Crystal  Space group  System  Theory  Mean atomic volume [A^3/atom]  measured
Re$_{2}$U  P6$_{3}$/mmc  +3% [0001] uniaxial strain  MACE-MPA-0 (machine-learned potential)  18.3  unstrained Re2U (P63/mmc): volume 18.24 Å³/atom (diffraction)
PtCo4Ni3  Pmm2  -1% biaxial strain in the (010) plane  EAM (force field)  11.4  -
BaPbCo2O6  P-6m2  spins ferromagnetic  r2SCAN  12.6  -
C$_{4}$H$_{20}$Cl$_{6}$Ir$_{2}$O$_{6}$  P$\bar{1}$  2 GPa  HSE06+D3  10.1  -
SnTl$_{4}$Se$_{8}$  R3m  -1.5% [0001] uniaxial strain  PBEsol  28.5  -
InAgS$_{2}$  Amm2  -  r2SCAN  24.8  InAgS2 (R-3m): volume 19.76 Å³/atom (diffraction)
Fe6PtPdMn2  P4mm  -  MACE-MPA-0 (machine-learned potential)  12.4  -
GeO$_{2}$  P2$_{1}$/c  -  CHGNet 0.3.0+D3(BJ) (machine-learned potential)  16.9  GeO2 (P42/mnm): volume 9.22 Å³/atom (diffraction)
Pd5AuC2  C2  -  r2SCAN+rVV10  13.3  -
Ni$_{2}$PdPt$_{2}$Co$_{3}$  Pmmm  -1.2% [001] uniaxial strain  PBEsol  12.2  -
CV$_{2}$  P$\bar{3}$m1  -  PBEsol  10.6  CV2 (Pbcn): volume 10.99 Å³/atom (diffraction)
C2N2S4  P21/c  -  rVV10  21.2  -